Calculated properties

| crystal | symmetry | system | experiment | theory | remark | result |
|---|---|---|---|---|---|---|
| monoclinic LaY3Sc4O12 | Pm | - | - | DFT (r2SCAN) | - | modulus of rigidity 87 GPa; Young's modulus 225 GPa |
| rhombohedral RbPrO2 | R-3m | - | - | RPA on RPBE's orbitals, for r2SCAN's lowest face | - | RPA surface energy 0.67 J m⁻² |
| tetragonal ZrVSi | P4/nmm | (001) slab | - | the study of adsorption in HSE06+D4 (starting from r2SCAN's structures) | - | ΔE_ads of O (HSE06-D4) -1.79 eV |
| monoclinic CaMg5O6 | C2/m | - | - | DFT (r2SCAN) | - | theoretical band gap 5.34 eV |
| orthorhombic Ba2Ta2O7 | Cmcm | - | - | r2SCAN+rVV10 | - | volumetric mass density 7.77 g/cm3; E_compound − E_competing phases 20 meV/atom; cohesive energy Ec 7.08 eV/atom |
| BaMg(CO3)2 | R-3c | - | formation enthalpy = -2351 kJ/mol (298.15 K, temperature dependence of the solubility product) | hybrid DFT (HSE06) | - | formation energy -2.24 eV/atom |
| rhombohedral RbCd(NO2)3 | R3 | - | - | r2SCAN+rVV10 | - | volumetric mass density 3.72 g/cm3; E_compound − E_competing phases 98 meV/atom; cohesive energy Ec 3.82 eV/atom |
| Rh3Pt | I4/mmm | - | - | DFT (r2SCAN) | - | volumetric mass density 14.83 g/cm3; E_compound − E_competing phases -1 meV/atom; cohesive energy Ec 5.50 eV/atom; Fermi-level density of states 1.42 per eV per atom |
| Rh2Te3 | R-3c | - | - | DFT (r2SCAN) | - | volumetric mass density 8.43 g/cm3; E_compound − E_competing phases 11 meV/atom; cohesive energy Ec 3.97 eV/atom; Fermi-level density of states 0.30 per eV per atom |
| orthorhombic MgCrO4 | Cmcm | - | volume = 11.78 Å³/atom (diffraction) | r2SCAN+U | - | V/N 12.1 A^3/atom |
| monoclinic Pd5Au7 | C2/m | (40-1) slab | - | RPBE | perhaps lowered by a distortion | surface energy 0.82 J m⁻² |
| orthorhombic Ti3GaN | Cmcm | - | - | DFT (r2SCAN) | - | volumetric mass density 5.57 g/cm3; E_compound − E_competing phases -63 meV/atom; cohesive energy Ec 5.50 eV/atom; Fermi-level density of states 0.56 per eV per atom |
| monoclinic Cu2CdSiTeSe3 | Cm | - | - | HSE06 with spin-orbit coupling where it matters, averaged at 300 K, over all directions | - | avg. mh* at the HSE06 level 0.51 m0 |
| monoclinic Sn2Te5 | C2/m | (001) slab | - | DFT (r2SCAN) | - | surface energy 0.14 J m⁻² |
| orthorhombic MgIn2S4 | Imma | (121) slab | - | DFT (r2SCAN) | - | ionisation energy 6.24 eV |
| tetragonal CoIr3 | I4/mmm | (112) slab, slab: large | - | RPBE | - | energy of fluorine adsorption with the revised Perdew–Burke–Ernzerhof (RPBE) functional 0.413 eV |